Simulation summary

## CsCl-type SrCd
DFT (r2SCAN) results
mean atomic volume: 33 Å^3/atom
measured: volume 32.07 Å³/atom (diffraction)

## Ta4MoC5 [R-3m, no. 166]
CHGNet 0.3.0 (machine-learned potential) results
mean atomic volume: 11 Å^3/atom

## β-tungsten diphosphide, -1% (100) biaxial strain
DFT-PBE results
mean atomic volume: 15 Å^3/atom
measured: unstrained WP2 (Cmc21): volume 14.64 Å³/atom (diffraction)

## Pd2NiPtGe4 [Pm, no. 6]
DFT-PBEsol results
mean atomic volume: 15 Å^3/atom

## La5YO9 [Cm, no. 8], -3.6% (010) biaxial strain
MACE-MPA-0 (machine-learned potential) results
mean atomic volume: 16 Å^3/atom

## HgZnS2 [R3m], at 2 GPa
PET-MAD-S 1.6+D3(BJ) (machine-learned potential) results
mean atomic volume: 22 Å^3/atom

## rutile TiO2 [P42/mnm], -0.5% biaxial strain in the (001) plane
DFT (LDA) results
mean atomic volume: 10 Å^3/atom
measured: unstrained TiO2 (P42/mnm): volume 10.39 Å³/atom (diffraction)

## W2Se3Te [P3m1], -1% uniaxial strain along [11-20]
optB88-vdW results
mean atomic volume: 23 Å^3/atom